crystal, symmetry, experimental value, method, average volume per atom [Å^3/atom]
Au1 In2 Yb1, Cmcm, volume = 23.16 Å³/atom (diffraction), PBEsol, 23
CoPdNi3, Imm2, -, MACE-MPA-0 (machine-learned potential), 12
Ba1 Pd1 S1 Se1, P2₁/m, -, PET-OMat-S+D3(BJ) (machine-learned potential), 26
Sc2 Te3, P2₁/m, "Sc2 Te3 (Fddd): volume = 29.41 Å³/atom (298 K, diffraction)", SevenNet-l3i5 (machine-learned potential), 31
ZrTa2, P63/mmc, -, EAM (force field), 20
Cs2K4I5Br, Amm2, -, r²SCAN, 49
Co1 Fe5 Mn2, P3m1, -, r²SCAN, 10
Cd5 Se3 Te3 Zn1, Pm, -, PET-MAD-S 1.6 (machine-learned potential), 31
ordered In₀.₂Al₀.₈As₀.₄Sb₀.₆, Cm, -, LDA, 27
SbSeS, Cm, -, PET-OMat-S+D3(BJ) (machine-learned potential), 25
Ba2BiSbO6, C2/m, volume = 15.54 Å³/atom (diffraction), r²SCAN, 16
Mn1 O8 V2 W1, Cmmm, -, r²SCAN, 10